With CAM-B3LYP, we obtain for chalcopyrite ZnSnAs2 (space group I-42d) (on the r2SCAN+rVV10 structure) a calculated minimum direct band gap of 2.85 eV. Measurements on ZnSnAs2 (I-42d) find a band gap of 0.7 eV (polycrystal, thermal gap from Arrhenius slope of high-temperature conductivity).
Calculations on rhombohedral Co1 O3 Ti1 (space group R-3) with rVV10 yield a local spin moment on Co of 2.41 μ_B. When it is measured, the ordered moment is 3.08 μB (for Co, at 1.5 K, by neutron diffraction, on a powder).
Calculations on orthorhombic La3 Ni1 (space group Pnma) with PET-OMATPES (a learned potential that was trained on r2SCAN), at its own relaxed structure and not DFT's yield a volume per atom of 30.2 Å³/atom.
Calculations on CdI2-type FeI2 (on the r2SCAN+U+rVV10 structure) with G0W0@r2SCAN+U yield a calculated minimum direct band gap of 2.66 eV.